C4H16Cl4FeN2 (P21/c): calculated and measured properties

Volume
- calculated, SevenNet-l3i5+D3(BJ) (machine-learned potential): 10.8 Å³/atom
- calculated, rVV10: 11.11 Å³/atom
- calculated, r2SCAN+rVV10: 11.05 Å³/atom
- calculated, r2SCAN+D3(BJ): 11.14 Å³/atom
- measured: 11.92 Å³/atom (173 K, diffraction)